First-principles data

[DFT (r2SCAN)] CrPt₁₂Zn₃ [P4/mmm], -1.5% biaxial strain in the (001) plane: atomic volume = 14.6 Å³ per atom
[PET-OMat-S (machine-learned potential)] Ta₅W₄Ni [P4/mmm]: atomic volume = 16.6 Å³ per atom
[DFT (r2SCAN)] PbHg₅S₂Te₄ [P3m1]: atomic volume = 33.9 Å³ per atom
[rVV10] V₅MnFe₄ [P4/mmm]: atomic volume = 12.0 Å³ per atom
[rev-vdW-DF2] PtTaF₆ [C2/m], -1.2% biaxial strain in the (100) plane: atomic volume = 15.1 Å³ per atom
[r2SCAN+D3(BJ)] C₆H₃Cl₃ [C2/c]: atomic volume = 14.5 Å³ per atom
[DFT (LDA)] dilithium cyanamide [I4/mmm], +1% biaxial strain in the (001) plane: atomic volume = 11.1 Å³ per atom [experiment: unstrained Li2CN2 (I4/mmm): volume 11.78 Å³/atom (diffraction)]
[hybrid DFT (HSE06)] Pb6Cd4Se4TeS5 [Pm], -3% uniaxial strain along [100]: atomic volume = 25.6 Å³ per atom
[DFT (r2SCAN)] cubic Sc₃In: atomic volume = 23.2 Å³ per atom [experiment: Sc3In (P63/mmc): volume 23.13 Å³/atom (diffraction)]
[hybrid DFT (HSE06)] Pb₃BeSSe₃ [Cm]: atomic volume = 28.0 Å³ per atom
[DFT (PBEsol)] TiSi [Cmmm]: atomic volume = 14.2 Å³ per atom
[DFT (PBEsol)] FeIr3Ni2 [Cmmm]: atomic volume = 12.4 Å³ per atom
[SevenNet-l3i5 (machine-learned potential)] Ru₄NiGe₅ [C2/m]: atomic volume = 13.8 Å³ per atom
[DFT (PBEsol)] BaNi2Si [P63/mmc]: atomic volume = 19.2 Å³ per atom
[hybrid DFT (HSE06)] Pb₅SnTe₆ [C2/m]: atomic volume = 34.2 Å³ per atom
[DFT (PBEsol)] Zr₃NbSi₂ [Cmcm]: atomic volume = 18.0 Å³ per atom